optPBE-vdW run on YInGaAlP4 (Pm, monoclinic) finished: V/N = 24.8 Å3/atom
MACE-MPA-0 (machine-learned potential) run on BaCdS2O8 (R-3, rhombohedral) (remark: without LO-TO splitting) finished: ω_max(Γ) = 1081 1/cm
vdW-DF-cx run on CS14 (R-3m, rhombohedral), P = 1.5 GPa finished: theoretical minimum direct energy gap = 2.129 eV
GGA-PBEsol run on Nb2Pd3 (Immm) finished: Debye temperature from elastic constants = 369.6 K
GGA-PBEsol run on Hf3WO8 (Immm, orthorhombic), in the Ir3WO8 lattice (remark: without LO-TO splitting) finished: ω_max(Γ) = 930 1/cm
r²SCAN run on CdAl4As4S (R3m, rhombohedral), (0001) plane strained biaxially by -0.75% finished: εzz (z normal to the (0001) plane) = 0.407 %
GFN1-xTB (tight binding) run on 3R-NbS2 (R3m) (remark: doubtful: it relaxed to a cell whose proportions differ from the given one's by over 8%; without LO-TO splitting) finished: ω_max(Γ) = 343 1/cm; vs experiment: highest zone-centre phonon 450 cm⁻¹ (3-layer polytype, Raman spectroscopy)
PET-OMAD-S+D3(BJ) (machine-learned potential) run on eitelite Na2MgC2O6 finished: V/N = 10.2 Å3/atom; vs experiment: volume 10.54 Å³/atom (diffraction)